First-principles data

[rev-vdW-DF2] Bi1 Ge2 Sb1 Te5 (space group R3m, no. 160), pressurized to 3 GPa: cell parameter a = 4.171 angstrom, c-axis lattice parameter = 52.03 angstrom, density = 7.079 g/cc, mean NN distance = 2.942 angstrom
[PBEsol] rh-In2O3, -2.4% (0001) biaxial strain: cell parameter a = 5.386 angstrom, c-axis lattice parameter = 14.94 angstrom, density = 7.369 g/cc, mean NN distance = 2.112 angstrom, minimum first-shell coordination distance d_min of O = 2.112 angstrom, longest O bond length in the first coordination shell = 2.242 angstrom; vs lab value: unstrained In2O3 (corundum type, R-3c): a = 5.49, c = 14.52 Å; unstrained In2O3 (rhombohedral, R-3c): density = 7.31 g/cm³
[r2SCAN] Ge1 Pd2 Pt2 Si3 (space group Pm, no. 6), -1.5% axial strain in the [001] direction: cell parameter a = 5.665 angstrom, lattice parameter b = 3.591 angstrom, c-axis lattice parameter = 11.97 angstrom, density = 10.36 g/cc, mean NN distance = 2.440 angstrom, minimum first-shell coordination distance d_min of Pt = 2.407 angstrom
[PBE+U] Fe2 O8 Te3 (space group C2/c, no. 15): cell parameter a = 12.83 angstrom, lattice parameter b = 5.418 angstrom, c-axis lattice parameter = 11.91 angstrom, angle β between the conventional lattice vectors a and c = 97.30 degrees
[PBE] Fe1 Ge3 Ta4 (space group I4/mcm, no. 140): cell parameter a = 10.11 angstrom, c-axis lattice parameter = 4.991 angstrom
[PBEsol] In1 Ni2 O6 Sb1 (space group R3, no. 146), -2% (0001) biaxial strain: cell parameter a = 5.100 angstrom, c-axis lattice parameter = 14.31 angstrom, density = 6.955 g/cc, mean NN distance = 2.002 angstrom, minimum first-shell coordination distance d_min of In = 2.104 angstrom, longest In bond length in the first coordination shell = 2.253 angstrom; vs lab value: unstrained In1 Ni2 O6 Sb1 (trigonal corundum-related Ni3TeO6 type, R3): a = 5.217, c = 14.017 Å (295 K, hexagonal setting, X-ray powder diffraction)
[PBE] Al2 In1 O6 Y1 (space group R32, no. 155), -1% (0001) biaxial strain: cell parameter a = 5.215 angstrom, c-axis lattice parameter = 12.95 angstrom, density = 5.776 g/cc, mean NN distance = 1.951 angstrom, minimum first-shell coordination distance d_min of In = 2.111 angstrom, longest In bond length in the first coordination shell = 2.111 angstrom
[r2SCAN] stannite Cu2CdGeSe4, -2.4% (001) biaxial strain: cell parameter a = 5.638 angstrom, c-axis lattice parameter = 11.44 angstrom, density = 5.736 g/cc, mean NN distance = 2.427 angstrom, minimum first-shell coordination distance d_min of Ge = 2.400 angstrom, longest Ge bond length in the first coordination shell = 2.400 angstrom; vs lab value: unstrained Cu2CdGeSe4 (α, stannite type, I-42m): a = 5.748, c = 11.053 Å, density = 5.45 g/cm³